Crystal & Space group & System & Functional & Cell volume per atom [Å^3/atom] & measured \\
\hline
orthorhombic Sr$_{2}$ZnAsBi & Cmc2$_{1}$ & - & PET-OMat-S (machine-learned potential) & 32 & - \\
Hg3Zn5S5Se3 & P3m1 & - & PET-MAD-S 1.6 (machine-learned potential) & 23 & - \\
rhombohedral ZrPtSi$_{2}$ & R-3m & - & PBEsol & 16 & - \\
LiAgMoO4 & I-4 & - & BEEF-vdW & 17 & - \\
triclinic ordered Si$_{0.25}$Ge$_{0.75}$SSe & P1 & - & PET-OMat-S (machine-learned potential) & 27 & - \\
tetragonal Cu$_{4}$SnTe$_{4}$ & I-42m & - & PBEsol & 24 & - \\
orthorhombic Sc$_{3}$As$_{2}$S & Immm & -3% isotropic strain within the (100) plane & LDA & 18 & - \\
rhombohedral CdPb$_{3}$S$_{4}$ & R3m & at 0.5 gigapascals & r2SCAN & 32 & - \\
Al2Te3 & Cc & at 2 GPa & r²SCAN+D3(BJ) & 30 & - \\
orthorhombic ZrTaCoSi$_{2}$ & F222 & - & PBEsol & 16 & - \\
fluorite calcium difluoride & - & uniaxial strain ∥ [110]: -1% & r²SCAN+D4 & 13 & unstrained CaF2 (Fm-3m): volume 13.59 Å³/atom (298 K, diffraction) \\
orthorhombic Ga$_{3}$P$_{2}$As & Imm2 & - & r2SCAN & 21 & - \\
orthorhombic Ge$_{7}$C & Amm2 & - & LDA & 19 & - \\
tetragonal IrNiCu$_{4}$ & P4/mmm & - & PBEsol & 12 & - \\
rhombohedral NaIrSe$_{2}$ & R3m & - & r2SCAN & 21 & - \\
AlVO4 & C2/m & - & r2SCAN & 11 & - \\
MgScInGa & Pmmm & - & PET-OMat-S (machine-learned potential) & 20 & - \\
AsGa3N4 & R3m & - & GFN1-xTB (tight binding) & 13 & - \\
Mo3Cr5 & P4/mmm & - & AM05 & 13 & - \\
rhombohedral Ti$_{3}$W$_{3}$Au$_{2}$ & R32 & - & r²SCAN+rVV10 & 16 & - \\
Au2InGaSe4 & I-42m & - & r2SCAN & 26 & - \\
cubic Pt$_{2}$B & Fm-3m & - & PET-OMat-S (machine-learned potential) & 13 & - \\
monoclinic ordered Mg$_{0.5}$Zn$_{0.5}$BeSe$_{1.5}$S$_{0.5}$ & Cm & - & r2SCAN & 20 & - \\
rhombohedral ordered YTe$_{0.5}$Se$_{0.5}$ & R3m & uniaxial strain ∥ [11-20]: +0.75% & r2SCAN & 27 & - \\